Calculated properties

Compound  Symmetry  Case  measured  Theory  Remark  Result
Bi2Br9Cs3 perovskite  -  using the r2SCAN-rVV10 relaxed structure  optical gap = 2.46 eV (layered vacancy-ordered perovskite, powder, UV-vis reflectance)  LC-ωPBE  -  computed bandgap energy 7.42 eV
C1b MnPtSn  -  -  saturation moment per atom = 1.17 μB (C1b)  vdW-DF-cx  -  total magnetic moment per atom 1.20 μB per atom
rhombohedral Sb2Te3  -  -  -  optB88-vdW  -  computed min. direct gap 0.11 eV
cubic rhodium antimonide RhSb3  Im-3, no. 204  -  -  SCAN  -  shear modulus (isotropic average) 60.7 GPa; isotropic Young's modulus 152 GPa; ν (polycrystalline) 0.254; C11 201 GPa; C12 53.6 GPa; C13 53.6 GPa
cubic GeO3Sr  Pm-3m, no. 221  -  -  HSE06+D3  of the electrons alone, at long wavelengths  real part of the refractive index 1.98; double refraction 0.000
tetragonal CoGa3 intermetallic  P4_2/mnm, no. 136  -  formation enthalpy = -118 kJ/mol (give or take 0.023, by high-temperature direct synthesis calorimetry)  OFR2  -  enthalpy of formation -0.24 eV atom⁻¹
sylvanite (AgAuTe4)  -  -  bulk modulus = 41.1 GPa (low-pressure monoclinic P2/c, single crystal, 300 K, high-pressure XRD)  PBEsol, Reuss's bound at 300 K, on the crystal relaxed again in that  -  bulk elastic modulus 32 GPa
A15 Mo3Si  Pm-3n  -  volume = 14.58 Å³/atom (diffraction)  RPBE  -  mean atomic volume 15.0 Å3/atom
Sr4V2O4(Se2O5)(SeO3)4  Fdd2  -  a = 12.158, b = 25.161 Å (single crystal, 296 K, single-crystal X-ray diffraction, on the paper's own axes)  r2SCAN+D3  -  cell parameter a 12.119 Å; unit-cell parameter b 24.995 Å; unit cell dimension c 12.734 Å
NiO  Fm-3m  -  Debye temperature = 595 K (NaCl structure, calorimetric)  HSE06  -  θ_D 632 K
wurtzite GaN  P63mc  -  shear modulus = 118 GPa, Young's modulus = 323 GPa (single crystal, 298 K), Poisson's ratio = 0.183 (298 K), C11 = 377 GPa (hexagonal, single crystal), C12 = 145 GPa (298 K), C13 = 110 GPa (wurtzite, 298 K)  LDA  -  shear modulus (isotropic average) 114 GPa; isotropic Young's modulus 287 GPa; ν (polycrystalline) 0.264; C11 368 GPa; C12 139 GPa; C13 101 GPa
monoclinic GeP4Rb4S12  C2/c, no. 15  -  -  GGA-PBE  -  enthalpy of formation -0.69 eV atom⁻¹
LaAuSb2  P4/nmm  -  -  RPBE  -  enthalpy of formation -0.76 eV atom⁻¹
yttrium gallium garnet (Ga5O12Y3)  -  -  C44 = 95.5 GPa (garnet, single crystal, 300 K)  r2SCAN0  -  C33 310 GPa; C44 101 GPa; C66 101 GPa
cubic zirconium boride ZrB12  Fm-3m, no. 225  -  bulk modulus = 234 GPa (from elastic constants measured at low temperature)  B3LYP  -  bulk elastic modulus 236 GPa
orthorhombic potassium oxide K2O2  Cmce, no. 64  -  formation enthalpy = -494.1 kJ/mol (298.15 K)  r²SCAN  -  enthalpy of formation -1.18 eV atom⁻¹
ZnWO4  P2/c  -  a = 4.68, b = 5.712, c = 4.933 Å (wolframite, powder x-ray diffraction, on the paper's own axes)  rev-vdW-DF2  -  cell parameter a 4.692 Å; unit-cell parameter b 5.758 Å; unit cell dimension c 4.941 Å; unit cell parameter beta 90.61 deg
AlV4S8  F-43m  -  -  r2SCAN0  in its own antiferromagnetic order  total magnetic moment per atom 0.00 μB per atom
AgTe  Pnma  -  a = 20.1, b = 8.882, c = 4.614 Å (diffraction, on the paper's own axes)  optB88-vdW  it relaxed far from the starting structure  cell parameter a 20.128 Å; unit-cell parameter b 8.999 Å; unit cell dimension c 4.757 Å
pyrite-type OsS2  Pa-3, no. 205  -  formation enthalpy = -34.9 kcal/mol (298 K)  rev-vdW-DF2  -  enthalpy of formation -0.47 eV atom⁻¹
zircon GdO4V  -  -  -  rVV10  -  spin moment per Gd atom 6.82 Bohr magnetons
FeB-type BTi  -  -  a = 6.14, c = 4.57 Å (polycrystal, Debye-Scherrer X-ray powder diffraction, on the paper's own axes)  revPBE+D3  -  cell parameter a 6.005 Å; unit-cell parameter b 3.003 Å; unit cell dimension c 4.479 Å
P-phase NaNbO3  Pbcm  -  smallest direct gap = 4.45 eV (295 K, spectroscopic ellipsometry)  B3LYP  -  computed min. direct gap 4.23 eV
body-centered cubic V  -  -  bulk modulus = 155.6 GPa (bcc, 298 K, derived from single-crystal elastic constants)  MS2  -  bulk elastic modulus 196 GPa
Mo  Im-3m  -  bulk modulus = 261 GPa (293 K)  PET-OMat, Reuss's bound at 300 K, on a structure that the potential relaxed and DFT didn't  -  bulk elastic modulus 241 GPa
monoclinic BiCdClO2  P2_1/m, no. 11  -  -  r2SCAN+D4  -  enthalpy of formation -1.43 eV atom⁻¹
orthorhombic N3PZn2  Cmc2_1, no. 36  -  a = 9.378, b = 5.477, c = 4.924 Å (powder X-ray diffraction, on the paper's own axes)  revTPSS  -  cell parameter a 9.355 Å; unit-cell parameter b 5.475 Å; unit cell dimension c 4.940 Å
chrysoberyl (Al2BeO4)  -  -  volume = 8.16 Å³/atom (diffraction)  revTPSS  -  mean atomic volume 8.2 Å3/atom
α-O3SiSr  -  -  formation enthalpy = -390.6 kcal/mol  RPBE  -  enthalpy of formation -2.86 eV atom⁻¹
pyrochlore O7Ti2Yb2  -  -  a = 10.03 Å (pyrochlore)  PBE+D3  -  cell parameter a 10.050 Å
orthorhombic AsZn  -  geometry optimized with r2SCAN  band gap = 0.9 eV (diffuse reflectance)  G₀W₀@r2SCAN  -  computed bandgap energy 0.88 eV
Cr2O3  R-3c  -  refractive index = 2.5 (eskolaite, approximate value)  PBEsol+U  of the electrons alone, at long wavelengths, on the crystal relaxed again in that  real part of the refractive index 2.54; double refraction 0.0559